According to r2SCAN+D3(BJ)-ATM, neutral $\mathrm{N_{C}}$ (site 2 of 2) in WTa$_4$C$_2$N$_3$ (space group No. 8) (30-atom cell, from the pure elements) has a defect formation energy of -1.94 eV. At the BEEF-vdW level, TiNi (space group No. 139) (remark: doubtful: it includes the strain energy of another functional's geometry) shows an energy of formation of -0.34 eV per atom. As measured, TiNi (phase not stated) has a formation enthalpy of -66.53 kJ/mol (298 K). According to DFT-r2SCAN, Heusler GaRu$_2$V has a lattice constant a of 5.973 Å, a density of 10.06 g/cm³, a mean distance to the nearest neighbour of 2.587 Å and a shortest distance between two atoms of 2.587 Å. In experiments on GaRu2V (Fm-3m), a = 5.994 Å (powder X-ray diffraction). At the DFT-HSE06 level, $\mathrm{As_{Co}}$ in AlCo$_2$Si$_2$ (space group No. 164) (16.7% As) shows a density of states within about 0.4 eV of the Fermi level of 0.236 states/eV per atom. According to HSEsol, Ni$_3$CoTi$_4$ (space group No. 38) (remark: doubtful: it includes the strain energy of another functional's geometry) has an energy of mixing from TiCo and TiNi in the Cmcm structure of 16.36 meV/atom. At the DFT-r2SCAN level, $\mathrm{Ag_{Zr}}$ in zirconia (space group No. 137) (6.25% Ag) shows a lattice constant a of 3.613 Å, a lattice constant c of 5.241 Å, a mean distance from the doped site to its 4 nearest neighbours of 2.079 Å and a change in volume per atom of 0.837 %. At the DFT-PBEsol level, SnIn$_3$Ag$_4$Au$_2$ (space group No. 38) shows an energy of formation of -0.04 eV per atom. At the DFT-HSE06 level, a (110) slab of SnVS$_4$ (space group No. 74) (9.8 Å film) shows a calculated band gap of 0.00 eV.